First-principles data

## Ag2ZnGeS4 in I-42m
r2SCAN meta-GGA results
modulus of rigidity: 21 GPa
E: 56 GPa

## CaY₄PtAu₉ in No. 107
r2SCAN meta-GGA results
modulus of rigidity: 34 GPa
E: 91 GPa

## Cu₄Mn₁₃Al₁₁Te₃₂ in No. 81
r2SCAN meta-GGA results
incompressibility: 38 GPa

## sodium erbium tetrafluoride (NaErF₄) in No. 143
r2SCAN meta-GGA results
modulus of rigidity: 49 GPa
E: 125 GPa

## Ca₃Ta₂Nb₄O₁₂ in No. 25
GGA-PBEsol results
magnetization M: 0.0 μB/atom

## CsBe₂I₅ in No. 157
r2SCAN meta-GGA results
formation enthalpy: -1.0 eV atom⁻¹

## K₅MnZrNbO₅F₆ in No. 113
r2SCAN+rVV10 results
magnetization M: 0.0 μB/atom

## LiZr₂N₂Cl₂ in No. 166
rev-vdW-DF2 results
formation enthalpy: -1.8 eV atom⁻¹

## MgAu₃ in No. 221
r2SCAN meta-GGA results
volume: 17 Å³ per atom
experiment: MgAu3 (Cmcm): volume 16.92 Å³/atom (diffraction)

## Ca₆Ta₇N₁₄ in No. 2
r2SCAN meta-GGA results
mass density: 8.47 g/cm3
energy relative to competing phases: 12 meV atom⁻¹
cohesion energy: 6.43 eV atom⁻¹
DOS at EF: 0.24 per eV per atom

## Ge4Te5 in P-3m1
r2SCAN+rVV10 results
magnetization M: 0.0 μB/atom

## Re₃TcRu₂B₉ in No. 156
r2SCAN meta-GGA results
calculated band gap Eg: 0.0 eV